| Compound | Space group | Case | Functional | Calculated minimum direct energy gap [eV] | measured |
|---|---|---|---|---|---|
| β-PbO | Pbcm | -0.5% biaxial strain in the (100) plane | MS-B86bl | 2.408 | unstrained PbO (P4/nmm): smallest direct gap 2.84 eV (300 K, optical absorption) |